First-principles data

Ga2SeS (space group R3m); r²SCAN+D3(BJ); cell volume per atom 22.9 Å^3/atom
SrHBr (space group P4/nmm), on the lattice of SrHI; HSE06@PBE; theoretical energy band gap 4.93 eV
NiAgIn (space group P3m1), on the lattice of NiCuIn; PBEsol; average distance from each atom to its closest neighbor 2.579 Å; average Ag-site bond length (14 nearest neighbors) 2.797 Å
ordered Sn0.2Si0.3Ge0.5 (space group #119), +1.5% equibiaxial strain in (100); GFN1-xTB (tight binding); strain energy 4.381 meV/atom; average in-plane stress (σ_xx + σ_yy)/2 (tensile > 0) 1.844 GPa
tetragonal potassium hexafluoroantimonate (space group #132), under an applied pressure of 2.5 GPa; WC; reciprocal of the direction-averaged inverse hole effective mass 5.545 m₀
RuMoSe2Te2 (space group #10); PBE; cell volume per atom 21.8 Å^3/atom
AlCl3 (aluminum chloride) (space group #12), -1% equibiaxial strain in (001); PBE+D3(BJ); a-axis lattice constant 5.872 Å; b 10.16 Å; length of lattice vector c 6.164 Å; density 2.533 g/cc; average distance from each atom to its closest neighbor 2.322 Å; d_min(Cl–first shell) 2.321 Å [expt.: AlCl3 (C2/m): a = 5.914, b = 10.234, c = 6.148 Å (diffraction structure refinement, on the paper's own axes); unstrained AlCl3 (C2/m): density = 2.44 g/cm³ (288 to 298 K)]
chalcopyrite AgGaSe2 (space group I-42d); PBEsol; a-axis lattice constant 5.917 Å; length of lattice vector c 11.11 Å; density 5.733 g/cc; average distance from each atom to its closest neighbor 2.470 Å [expt.: a = 5.985, c = 10.9 Å (chalcopyrite, 298 K), density = 5.84 g/cm³ (chalcopyrite, X-ray)]
CdCl2 (cadmium chloride) (space group #72); LDA; reciprocal of the direction-averaged inverse hole effective mass 1.095 m₀
Sn2InAgLi4 (space group #166); SCAN; N(E) within ~0.2 eV of E_F 0.313 states/eV per atom
In2Au2O3S3 (space group C2), +2% biaxial strain in the (100) plane, other dimensions held; PBE+D3(BJ); theoretical minimum direct band gap 0.695 eV
NiCo2Si6 (space group #63); PBE; N(E) within ~0.4 eV of E_F 0.257 states/eV per atom
CdPb5S4Se2 (space group #12); PBE; cell volume per atom 27.1 Å^3/atom
Fe3Co (space group #123); PBE; magnetic moment 2.27 Bohr magnetons per atom [expt.: Fe0.75Co0.25 (alloy, Im-3m): saturation moment per atom = 2.45 μB (magnetization)]
ordered GaP0.75As0.25 (space group #38); PBE; theoretical energy band gap 1.38 eV [expt.: GaP0.75As0.25 (alloy, F-43m): band gap = 2.12 eV (300 K, indirect, single-crystal epitaxial film, optical measurement)]
calcite-type strontium carbonate; PBEsol; density 3.430 g/cc; average distance from each atom to its closest neighbor 1.538 Å; a-axis lattice constant 5.206 Å; length of lattice vector c 18.27 Å; average Sr-site bond length (6 nearest neighbors) 2.507 Å [expt.: SrCO3 (Pnma): density = 3.7 g/cm³ (288 to 298 K)]
ZrHfMg2O6 (space group #123); PBEsol; formation enthalpy -2.66 eV atom⁻¹
Sc2GaAlO6 (space group Cm), +3.6% biaxial strain in the (100) plane; PBEsol (remark: doubtful); reciprocal of the direction-averaged inverse hole effective mass 2.323 m₀
Sn5Ge7 (space group #143); GFN1-xTB (tight binding); elastic tensor component C44 20.62 GPa
GaIn7TeSe7 (space group #156); HSE06@PBE; theoretical minimum direct band gap 0.634 eV
NbBiK2O6 (space group #25), keeping the K2TaNbO6 lattice; PBEsol; N(E) within ~0.2 eV of E_F 0.126 states/eV per atom
MoTaZr2C4 (space group #12), -3% equibiaxial strain in (100); r2SCAN; first-shell C bond distance (max.) 2.294 Å; out-of-plane strain normal to (100) 1.911 %
CuS (space group Pmmn); LDA; formation enthalpy -0.11 eV atom⁻¹ [expt.: CuS (hexagonal, P63/mmc): formation enthalpy = -53 kJ/mol, or -0.275 eV/atom]
HfZn2GeO6 (space group #146), keeping the Zn2HfSnO6 lattice; r2SCAN; theoretical energy band gap 3.30 eV